- monoclinic HfO2 (P21/c): PBE+D3 formation energy -3.53 eV per atom [experiment: formation enthalpy = -1113 kJ/mol (monoclinic, 298 K)]
- Ni2Mo3O8 (P63mc): DFT-PBE volume 11.1 Å³ per atom
- 1T-ZrS2 (P-3m1), at the r2SCAN+rVV10 geometry: DD-RSH-CAM with spin-orbit coupling calculated band gap 1.84 eV [experiment: band gap = 1.68 eV (C6, indirect)]
- KF (Fm-3m), on the r2SCAN structure: QSGW calculated band gap 13.15 eV [experiment: band gap = 11.0 eV (NaCl structure, approximate value)]
- delta′-LiAl3: revPBE+D3 lattice constant a 3.929 Å [experiment: a = 4.01 Å (δ' (L12))]
- CeMoO4Cl (Pc): DFT-HSE06 calculated least direct gap 2.96 eV
- P-phase NaNbO3: AM05 calculated band gap 2.35 eV [experiment: band gap = 3.4 eV (photoconductivity)]
- alpha-Co2SiO4: PBEsol, Reuss's bound, as under hydrostatic pressure bulk modulus 142 GPa [experiment: bulk modulus = 148.2 GPa (ultrasonic resonance)]